DFT results

Calculations on Sc$_2$PdZn (P4/mmm) with GGA-PBEsol yield an a-axis lattice constant of 3.297 angstrom, a cell length c of 6.506 angstrom, a ρ$_{calc}$ of 6.146 g/cm³, a ⟨d$_{NN}$⟩ of 2.836 angstrom and a mean Pd–neighbor distance (8 nearest neighbors) of 2.830 angstrom. Calculations on Ag3PdAuSn (P1) with GGA-PBEsol yield an average volume per atom of 17.1 Å3/atom. Calculations on NbIrTiAl (F-43m) with LDA (remark: not the ground state) yield an electronic density of states near the Fermi level (within about 0.2 eV) of 1.372 states/eV per atom, a mean Fermi speed of 2.495 10⁵ m/s, a spin polarization near E$_F$ of 7.46 % and a maximum site-projected spin moment of 0.737 Bohr magnetons. Calculations on Cd3ZnSe4 (I-42m) with sX-LDA yield a calculated band-gap energy of 1.52 eV. With LDA, we obtain for Ge$_5$Sn (Imm2) an electronic density of states near the Fermi level (within about 0.2 eV) of 0.041 states/eV per atom. Calculations on Ti$_8$Fe$_2$ZnCd (I4/mmm) (-0.75% uniaxial strain along [001]) with GGA-PBEsol yield a min. optical phonon freq. at Γ (imag. as negative) of 106.8 cm-1. With PET-OMat-S (machine-learned potential), we obtain for MgCd$_3$ZnTe$_5$ (R3m) (remark: without LO-TO splitting) a highest optical phonon frequency at Γ of 258 cm-1. With PET-MAD-S 1.6 (machine-learned potential), we obtain for HfZrRuZn (I4/mmm) (on the lattice of HfNbRuZn) (remark: doubtful: it relaxed to a cell whose proportions differ from the given one's by over 8%) a min. optical phonon freq. at Γ (imag. as negative) of 95.03 cm-1. Calculations on tungsten digermanide (I4/mmm) (+1% uniaxial strain along [110], other dimensions held) with GGA-PBEsol yield a min. optical phonon freq. at Γ (imag. as negative) of 161.2 cm-1. Calculations on Mg2TiSe4 (Fd-3m) (at 1.5 GPa) with LDA (remark: without LO-TO splitting) yield a highest optical phonon frequency at Γ of 348 cm-1. Calculations on ZnCdSi$_2$P$_3$As (P1) with vdW-DF3-opt2 (remark: doubtful) yield an effective mass of electrons of 0.49 m0. With r²SCAN, we obtain for BeCd$_2$ZnSe$_4$ (R3m) a low-frequency dielectric constant of 10.0. With r²SCAN, we obtain for Y$_2$CoPtB (P4/mmm) (-1.5% biaxial strain in the (110) plane) an a-axis lattice constant of 5.019 angstrom, a cell length c of 3.596 angstrom, a ρ$_{calc}$ of 8.117 g/cm³, a ⟨d$_{NN}$⟩ of 2.341 angstrom, a shortest Pt nearest-neighbour distance of 3.087 angstrom and a distance from Pt to its farthest first-shell neighbor of 3.087 angstrom. In the lab, Cu2S (phase not stated) shows a band gap of 1.2 eV. Calculations on copper(I) sulfide (Pn-3m) with GGA-PBEsol yield a calculated band-gap energy of 1.34 eV. Calculations on PdNiAuIn (Pmmm) (-3% biaxial strain in the (001) plane, other dimensions held) with AM05 (remark: doubtful) yield a mean Fermi speed of 4.383 10⁵ m/s. With HSE, we obtain for Hf3GeO8 (C2/m) (on the lattice of Ti3GeO8) (remark: doubtful: the cells may differ in a second way, such as a distortion that only some of them made, so their differences needn't come from the stated change) a calculated minimum direct band gap of 5.101 eV. Calculations on ScPdSi (P-6m2) with GGA-PBEsol yield a bulk resistivity at room temperature of 47.6 uOhm cm. With TASK, we obtain for CuIn$_4$AlSe$_8$ (P-42m) a calculated minimum direct band gap of 1.097 eV. Calculations on Cu$_2$HgPbS$_4$ (I-42m) (+2% biaxial strain in the (001) plane, other dimensions held) with HSE yield a strain energy of 7.227 meV/atom and an avg. in-plane stress (+ = tension) of 2.499 GPa. When unstrained GaTaO4 (P2/c) is measured, the band gap is 4.61 eV (powder, diffuse reflectance). With TASK, we obtain for wolframite-type gallium tantalate (-1% uniaxial strain along [100]) a calculated band-gap energy of 4.73 eV. With GGA-PBEsol, we obtain for LuLaO2 (R-3m) a bulk elastic modulus of 138 GPa. In experiments on Ba2InTaO6 (Fm-3m), a = 8.296 Å. Calculations on barium indium tantalate (Fm-3m) with HSE yield a ρ$_{calc}$ of 7.769 g/cm³, a ⟨d$_{NN}$⟩ of 2.192 angstrom, an a-axis lattice constant of 8.290 angstrom and a mean bond length between the In site and its 6 nearest neighbours of 2.160 angstrom. Calculations on Pt5Zn (Cmmm) with SCAN+rVV10 yield a calculated band-gap energy of 0.00 eV. Calculations on ordered Ta$_{0.5}$Nb$_{0.5}$Pt (C2/m) (+2.4% biaxial strain in the (001) plane) with GGA-PBEsol yield a calculated band-gap energy of 0.00 eV.